With r2SCAN, we obtain for orthorhombic PdZnIn (space group Pnma, no. 62) a volume of 17.0 Å³/atom.

With r2SCAN+rVV10, we obtain for Th2Sb3Se (space group P4mm) a volume of 28.2 Å³/atom.

Calculations on monoclinic Ca₂AgZn₃ (space group Cm, no. 8) with r2SCAN yield a volume of 21.2 Å³/atom.

Experimentally, TaS3 (C2/m) has a volume of 19.46 Å³/atom (293 K, diffraction). Calculations on monoclinic TaS₃ (tantalum trisulfide) (space group C2/m, no. 12) with r2SCAN yield a volume of 20.5 Å³/atom.

With HSE06, we obtain for triclinic Bi₁₆HfO₁₉(SO₃)₇ (space group P1, no. 1) a volume of 15.2 Å³/atom.

Calculations on tetragonal Mg₂ZrCu (space group P4/nmm, no. 129) with r2SCAN yield a volume of 19.6 Å³/atom.

Calculations on triclinic Li₇Ni₅V₆O₂₄ (space group P-1, no. 2) with r2SCAN+U yield a volume of 9.8 Å³/atom.

Experiment gives SrGe2 (P-3m1) a volume of 25.11 Å³/atom (diffraction). With r2SCAN, we obtain for SrGe2 (space group P-3m1) a volume of 25.4 Å³/atom.

With r2SCAN, we obtain for YNb31N32 (space group Pm-3m) a volume of 10.8 Å³/atom.

Calculations on NbCoB3 (space group Cmcm) (no spin) with r2SCAN yield a volume of 8.7 Å³/atom.

When ZrSi2 (Cmcm) is measured, the volume is 16.71 Å³/atom (diffraction). Calculations on ZrSi2 (space group Cmcm) with r2SCAN yield a volume of 16.8 Å³/atom.

When ZnCN2 (I-42d) is measured, the volume is 13.16 Å³/atom (293 K, diffraction). Calculations on ZnCN2 (space group I-42d) with r2SCAN yield a volume of 13.1 Å³/atom.

In experiments on KLaTiO4 (P4/nmm), the volume is 14.20 Å³/atom (298 K, diffraction). Calculations on tetragonal KLaTiO₄ (space group P4/nmm, no. 129) with HSE06 yield a volume of 14.2 Å³/atom.

With rev-vdW-DF2, we obtain for NaTbSe2 (space group I41/amd) a volume of 25.0 Å³/atom.

Calculations on tetragonal ScPd₇Ge₂ (space group I4/mmm, no. 139) with r2SCAN yield a volume of 16.1 Å³/atom.

With r2SCAN+rVV10, we obtain for orthorhombic SrSbO₂Cl (space group Cmcm, no. 63) a volume of 18.4 Å³/atom.